First-principles data

[PBEsol] B1 YSb: net magnetic moment μ = 0.00 Bohr magnetons per atom
[HSEsol] monoclinic Ca5Pb2HgBr16 (Cm), non-spin-polarized: mean atomic volume = 34.5 Å^3/atom
[r2SCAN+rVV10] monoclinic NbTe2 (C2/m): energy of exfoliation = 28.78 meV/Å²
[r²SCAN] rhombohedral V3Mn3Si2 (R32): mean atomic volume = 12.0 Å^3/atom
[r²SCAN] Chevrel-phase SmMo6S8: mean atomic volume = 18.4 Å^3/atom
[r²SCAN] trigonal V4Pt2CN(10-11) surface (P-3m1): E_surf = 2.26 J/m2
[r²SCAN] rhombohedral Zn7Ru(O2)8 (R-3): K_0 = 174 GPa
[r2SCAN+rVV10] AgCdGaTe3 (Cm): mass density = 5.88 g cm⁻³, energy relative to competing phases = 22 meV atom⁻¹, cohesive energy (E_coh) = 2.86 eV atom⁻¹
[r²SCAN] Pt2NiSi (Pnma): net magnetic moment μ = 0.00 Bohr magnetons per atom
[r²SCAN] cubic Na3U4O12 (Im-3): mean atomic volume = 14.8 Å^3/atom
[r²SCAN] AcN2 (C2/c): modulus of rigidity (G) = 43 GPa, tensile modulus = 113 GPa
[r2SCAN+rVV10] tetragonal CuInSnS4 (I-4): K_0 = 41 GPa
[HSE06] CsDyCdSe3 (Cmcm) (remark: 4f levels left out): theoretical E_gap = 3.12 eV; vs measured: band gap = 2.57 eV (single crystal, (010) face)
[HSE06, as a correction to r2SCAN+rVV10] Cu2SnTe2S (Cmc21), (100) surface: HSE06 ionization potential of the most stable surface = 4.89 eV, EA (HSE06) = 4.27 eV
[r2SCAN, from the elastic constants] orthorhombic La3AlO6 (Cmc2_1): longitudinal sound velocity v_l (polycrystalline average) = 5.75 km s⁻¹, polycrystalline shear wave velocity v_s = 2.92 km s⁻¹, θ_D from the elastic constants C_ij = 389 K
[r²SCAN] Fe5Pt4 (I4/mmm), (107) surface: work function Φ = 4.75 eV
[r2SCAN+rVV10] cubic Ba3MgO (Pm-3m): K_0 = 29 GPa
[r2SCAN+rVV10] monoclinic CoP2(100) surface (P2_1/c): electron affinity E_ea calculated with a semilocal XC functional = 4.67 eV, ionization energy (IE) calculated with a semilocal XC functional = 5.24 eV
[r²SCAN] α-EuB2O4: ΔE_f = -2.87 eV atom⁻¹
[r²SCAN] Na2Ba2Te2O9 (P63/mmc): ΔE_f = -1.96 eV atom⁻¹
[r²SCAN] monoclinic Bi2GaO5(20-1) surface (Cc) (remark: may be polar): E_surf = 0.69 J/m2
[r2SCAN, from the Fermi surface] cubic HoIr (Pm-3m): average Drude plasma frequency = 3.85 eV
[r2SCAN+rVV10] orthorhombic In5SnSb3Te(041) surface (C222_1): E_surf = 0.58 J/m2
[r2SCAN+U] MgV4O10 (P-1): ΔE_f = -2.46 eV atom⁻¹
[r2SCAN+rVV10] tetragonal ordered Hg0.75Zn0.25Se(110) surface (I-42m): E_surf = 0.36 J/m2
[r²SCAN] cubic Li4Sn3O8 (P4_132): theoretical lowest direct bandgap = 3.69 eV
[HSE06] trigonal CrTeCl (P3m1): theoretical lowest direct bandgap = 2.52 eV
[G₀W₀@r2SCAN] BeTe (F-43m): bandgap calculated with G0W0 = 3.27 eV; vs measured: band gap = 2.8 eV (indirect)
[r2SCAN+U+rVV10] rhombohedral Ni5O8(0001) surface (R-3m): E_surf = 1.18 J/m2
[r²SCAN] Cd3ZnO4 (Pmn21), neutral Cd vacancy, Cd-rich: formation energy = 5.24 eV
[r2SCAN+rVV10] monoclinic BaS2 (C2/c): mean atomic volume = 29.2 Å^3/atom; vs measured: volume = 29.04 Å³/atom (diffraction)
[r²SCAN] triclinic Sc17IrMo3O36 (P1): ΔE_f = -3.32 eV atom⁻¹